| compound | space group | case | functional | remark | volume [Å³/atom] | lab value |
|---|---|---|---|---|---|---|
| rhombohedral Ge2 Si1 Sn1 | R3m | +3% biaxial strain in the (0001) plane | PET-OMAD-S (machine-learned potential) | - | 26 | - |
| CuBiN2 | I-42d | - | PET-MAD-S 1.6 (machine-learned potential) | - | 14 | - |
| wurtzite gallium mononitride | P63mc | -2.4% uniaxial strain along [1-100] | Stillinger-Weber (force field) | - | 11 | unstrained GaN (P63mc): volume = 11.52 Å³/atom (diffraction) |
| tetragonal Hf2 In1 K1 O6 | P4/mmm | at 2.5 GPa | PET-MAD-S 1.6 (machine-learned potential) | - | 13 | - |
| β-GaAlO3 | C2/m | -1.5% uniaxial strain along [010] | MACE-MPA-0+D3(BJ) (machine-learned potential) | - | 10 | - |
| monoclinic Al1 Ga3 O6 | Cm | - | SevenNet-l3i5 (machine-learned potential) | - | 11 | - |
| monoclinic Ir2 Pd1 Pt1 Si4 | Pm | -0.8% biaxial strain in the (001) plane | r2SCAN meta-GGA | - | 14 | - |
| rhombohedral Br3 I3 K2 S1 | R3m | - | DFT (PBEsol) | - | 33 | - |
| YSc4GaN6 | P4mm | at 9 GPa | PET-MAD-S 1.6 (machine-learned potential) | - | 11 | - |
| cubic Br12 Ca1 Cs4 Pb3 | Im-3m | - | MACE-MPA-0 (machine-learned potential) | - | 42 | - |
| h-magnesium monoxide | P63/mmc | - | PW91 | - | 12 | MgO (Fm-3m): volume = 9.34 Å³/atom (diffraction) |
| pyrite-type tin(IV) oxide | - | - | DFT (PBE) | - | 12 | SnO2 (P42/mnm): volume = 11.91 Å³/atom (diffraction) |
| wurtzite beryllium telluride | P63mc | - | PET-MAD-S 1.6+D3(BJ) (machine-learned potential) | - | 22 | - |
| hexagonal Mo1 Se4 W1 | P-6m2 | +0.5% biaxial strain in the (0001) plane | PET-OMat-S+D3(BJ) (machine-learned potential) | - | 20 | - |
| hexagonal Gd1 Mo12 P7 Tm1 | P-6 | - | PBE+U | - | 15 | - |
| tetragonal Ca1 O6 Sr1 Ti2 | P4mm | - | rigid-ion Morse (force field) | doubtful | 12 | - |
| tetragonal Mn2 Ni1 Zn1 | P4/mmm | - | MACE-MPA-0 (machine-learned potential) | - | 13 | - |
| KCaZrTaO6 | F-43m | at 8 GPa | DFT (PBEsol) | - | 13 | - |
| cubic Co3 Fe1 | Pm-3m | - | DFT (PBEsol) | - | 11 | - |
| monoclinic As1 Ga2 In4 P5 | Pm | -2% biaxial strain in the (100) plane | PET-OMAD-S (machine-learned potential) | - | 24 | - |
| hexagonal Lu1 Ni5 | P6/mmm | -1% uniaxial strain along [1-100] | MACE-MPA-0 (machine-learned potential) | - | 13 | unstrained Lu1 Ni5 (P6/mmm): volume = 13.39 Å³/atom (diffraction) |
| LaMnGa2 | P4/mmm | - | DFT (PBEsol) | - | 19 | - |
| trigonal C2 Ge2 Pb1 Si3 | P3m1 | - | GFN1-xTB (tight binding) | - | 17 | - |
| rhombohedral Cu4 Pt1 | R-3m | +1% biaxial strain in the (0001) plane | WC | - | 12 | - |